At the DFT-PBEsol level, Rb₃BAs₂ (space group C2/c, No. 15) ([001], [010] shear strain component = +3.6%) shows a calculated VBM–CBM gap of 1.4 eV. At the PBE0+SOC level, Tl₂Ga₂Se₃Te (space group R3m, No. 160) shows a calculated VBM–CBM gap of 1.0 eV. At the RS-DDH level, vacancy-ordered double perovskite rubidium hexachlorostannate (space group Fm3̄m, No. 225) (uniaxially strained by +2% along [001], zero transverse strain) shows a calculated VBM–CBM gap of 5.5 eV. Measurements on unstrained Rb2SnCl6 (Fm-3m) find an optical gap of 4.42 eV (powder, diffuse reflectance). At the DFT-HSE06 level, Zn₅S₃Te₂ (space group C2, No. 5) shows a calculated VBM–CBM gap of 2.6 eV. At the M05-2X level, SmYO₂Br₂ (space group Imma, No. 74) (biaxial ε∥ = +1%, (001) plane) shows a calculated VBM–CBM gap of 8.2 eV. At the r2SCAN+SOC level, MoSi₅C₆ (space group P3m1, No. 156) shows a calculated VBM–CBM gap of 0.0 eV. According to DFT-PBEsol, MnPd₂Pb (space group Fm3̄m, No. 225) (biaxial ε∥ = -1.2%, (001) plane) has a calculated VBM–CBM gap of 0.0 eV. According to HSE06+D3, PbCl4 (space group I-42m) (at 4.5 GPa) has a calculated VBM–CBM gap of 2.7 eV.